{"compound": "rhombohedral Fe-Au-Al compound Fe8AuAl", "space_group": "No. 160", "method": "DFT (r2SCAN)", "formation energy [eV/atom]": -0.05}
{"compound": "monoclinic LiGeO2F", "space_group": "No. 6", "method": "r2SCAN+rVV10", "bulk modulus [GPa]": 161}
{"compound": "tetragonal NaInSe2 (sodium indium selenide)", "space_group": "No. 141", "method": "r2SCAN+rVV10", "formation energy [eV/atom]": -0.96}
{"compound": "rhombohedral CdZnSn2O6 (cadmium zinc tin oxide)", "space_group": "No. 146", "method": "DFT (r2SCAN)", "shear modulus [GPa]": 81, "Young's modulus [GPa]": 212}
{"compound": "tetragonal Sr2GaTaO6 (strontium gallium tantalum oxide)", "space_group": "No. 87", "method": "DFT (r2SCAN)", "density [g/cm³]": 7.05, "energy above competing phases [meV/atom]": -36, "cohesive energy [eV/atom]": 6.17}
{"compound": "triclinic SnGdI8O23F", "space_group": "No. 1", "method": "DFT (r2SCAN)", "remark": "the magnetic order is undecided", "magnetic moment [μB/atom]": 0.21}
{"compound": "triclinic AlZn12MgLiGeF32", "space_group": "No. 1", "method": "derived from HSE06, and from the study of self-trapping (r2SCAN+rVV10, with the carrier's self-interaction removed), with any spin-orbit correction", "calculated band gap, with any spin-orbit shift, less the depth of the self-trapped hole's level [eV]": 1.57}
{"compound": "stannite SnZnAg2S4", "method": "DFT (r2SCAN)", "electronic permittivity by r2SCAN": 6.90}
{"compound": "monoclinic Cd3MgGeS6(100) slab", "space_group": "No. 9", "method": "DFT (r2SCAN)", "surface energy [J/m2]": 0.41}
{"compound": "chalcopyrite CuGaTe2", "space_group": "I-42d", "system": "interstitial H", "method": "the study of a defect in HSE06 (with r2SCAN+rVV10's lattice and size correction)", "defect's donor level by HSE06, below the conduction-band bottom [eV]": 0.91, "defect's acceptor level by HSE06, above the valence-band top [eV]": 0.59, "defect's deepest level by HSE06, from the nearer band edge [eV]": 0.59, "formation energy of interstitial H⁺ at the valence-band top, from H2 gas, by HSE06 [eV]": 1.63}
{"compound": "cubic Ni20GaSn2B6 (nickel gallium tin boride)", "space_group": "No. 225", "system": "interstitial N (N(i))", "method": "DFT (r2SCAN)", "binding energy of one added N atom [eV]": -1.66, "volume that one added N atom takes up [Å³]": 9.7, "change of the cell's net moment with one N atom added [μB]": 0.00}
{"compound": "monoclinic Sr2HfTiO6 (strontium hafnium titanium oxide)", "space_group": "No. 7", "method": "hybrid DFT (HSE06)", "magnetic moment [μB/atom]": 0.00}
{"compound": "tetragonal CrTaO4 (chromium tantalum oxide)", "space_group": "No. 113", "method": "DFT (r2SCAN)", "shear modulus [GPa]": 116, "Young's modulus [GPa]": 299, "measured": "CrTaO4 (alloy, P42/mnm): shear modulus 107 GPa, Young's modulus 268 GPa"}
{"compound": "chalcopyrite ZnGeAs2(101) slab", "method": "DFT (r2SCAN)", "surface energy [J/m2]": 0.75}
{"compound": "KTi2O2N", "space_group": "P-3m1", "method": "DFT (r2SCAN)", "shear modulus [GPa]": 104, "Young's modulus [GPa]": 258}
{"compound": "monoclinic ZnTaNbO6 (zinc tantalum niobium oxide)", "space_group": "No. 8", "method": "DFT (r2SCAN)", "formation energy [eV/atom]": -2.70}
{"compound": "rhombohedral Sm3AlO6 (samarium aluminum oxide)", "space_group": "No. 148", "method": "r2SCAN+rVV10", "remark": "4f moments left out", "magnetic moment [μB/atom]": 0.00}
{"compound": "triclinic Cs3Y15Sn4Se14 (cesium yttrium tin selenide)", "space_group": "No. 2", "method": "DFT (r2SCAN)", "density [g/cm³]": 5.40, "energy above competing phases [meV/atom]": 6, "cohesive energy [eV/atom]": 4.91, "states at Fermi level [per eV per atom]": 0.22}
{"compound": "tetragonal Ba-Ir-Al compound BaIr4Al4", "space_group": "No. 123", "method": "r2SCAN+rVV10", "density [g/cm³]": 10.60, "energy above competing phases [meV/atom]": 31, "cohesive energy [eV/atom]": 6.16, "states at Fermi level [per eV per atom]": 0.23}
{"compound": "triclinic LiZn7V7O28S", "space_group": "No. 1", "method": "DFT (PBEsol)", "magnetic moment [μB/atom]": 0.00}
{"compound": "LiYO2", "space_group": "R-3m", "method": "DFT (r2SCAN)", "density [g/cm³]": 3.53, "energy above competing phases [meV/atom]": 117, "cohesive energy [eV/atom]": 5.90, "measured": "LiYO2 (phase not stated): density 4.12 g/cm³"}
{"compound": "rhombohedral Ac6MoO12 (actinium molybdenum oxide)", "space_group": "No. 148", "method": "DFT (r2SCAN)", "shear modulus [GPa]": 46, "Young's modulus [GPa]": 123}
{"compound": "HfTcSi2", "space_group": "Pbam", "method": "DFT (r2SCAN)", "density [g/cm³]": 9.02, "energy above competing phases [meV/atom]": 52, "cohesive energy [eV/atom]": 6.21, "states at Fermi level [per eV per atom]": 0.53}
{"compound": "orthorhombic TlAlCl6 (thallium aluminum chloride)", "space_group": "No. 18", "method": "r2SCAN+rVV10", "density [g/cm³]": 3.17, "cohesive energy [eV/atom]": 3.08}